According to HSE06 hybrid DFT, SrN6 (space group Fddd, no. 70) (under 2.5 GPa pressure) has a unit cell dimension a of 6.052 angstrom, a unit-cell edge length b of 11.48 angstrom, a c-axis length of 11.54 angstrom, a calculated density of 2.843 g/cm3, a mean NN distance of 1.373 angstrom and a minimum first-shell distance around Sr of 2.638 angstrom. In the lab, SrN6 (Fddd) at ambient pressure shows a density of 2.73 g/cm³. In the lab, SrN6 (Fddd) shows a = 6.12, b = 11.546, c = 11.826 Å (single crystal, single-crystal X-ray diffraction, on the paper's own axes).